First-principles data

According to GW (G₀W₀@HSE06), Ba3Sc2Cu2O5S2 in I4/mmm, No. 139 has a computed smallest direct gap of 3.271 eV. Experiment gives Ba3Sc2Cu2O5S2 (I4/mmm) a band gap of 3.27 eV (powder, diffuse reflectance).
According to HSE06, KMgBN2 in I-4m2, No. 119 has a computed smallest direct gap of 2.504 eV.
According to HISS, MgCd3S4 in R3m (-1.5% biaxial strain in the (10-10) plane) has a computed smallest direct gap of 2.948 eV, a ΔE vs. the undeformed cell of 3.099 meV atom⁻¹ and an average in-plane stress (tensile positive) of -1.353 GPa.
At the evGW@r2SCAN level, Li2HgPbO4 in I-42m, No. 121 shows a computed smallest direct gap of 1.849 eV.
At the LDA level, Cd5OSe4 in I-4m2, No. 119 (remark: doubtful: the gap is so narrow that the bands may be crossed or inverted) shows a computed smallest direct gap of 0.123 eV.
According to evGW0@PBEsol, Al7NAs6 in R3 has a computed smallest direct gap of 2.130 eV.
At the HSE06 level, BaCaSbF in P4/nmm, No. 129 (in the BaCaAsF lattice) shows a computed smallest direct gap of 1.709 eV.
According to PBEsol, ordered Sc0.25In0.25Al0.5N in I-4, No. 82 has a computed smallest direct gap of 2.775 eV.
According to HSE06, ordered SnHg0.5Zn1.5Te3 in P3m1, No. 156 has a computed smallest direct gap of 0.973 eV.
According to TASK, Ba4SbICl4 in Cm, No. 8 (+1.5% [010] uniaxial strain, lateral dimensions fixed) has a computed smallest direct gap of 3.017 eV.
According to GW (G₀W₀@HSE06), AuBS2 in P21 has a computed smallest direct gap of 1.816 eV.
At the LDA level, Al2S2Se in Imm2, No. 44 (in the Ga2S2Se lattice) shows a computed smallest direct gap of 0.921 eV.
According to rVV10, HfTi2S6 in P-31m, No. 162 (-0.5% (0001) biaxial strain) has a computed smallest direct gap of 0.727 eV.
According to r2SCAN+D3(BJ), CaAs2S4 in R-3m has a computed smallest direct gap of 1.393 eV.
At the AM05 level, Ba2CaB2O6 in R-3m, No. 166 shows a computed smallest direct gap of 4.377 eV.
At the DD-RSH-CAM level, Cs4AuHCl2 in P2/m, No. 10 (+1% strain applied along the [010] axis) shows a computed smallest direct gap of 4.949 eV.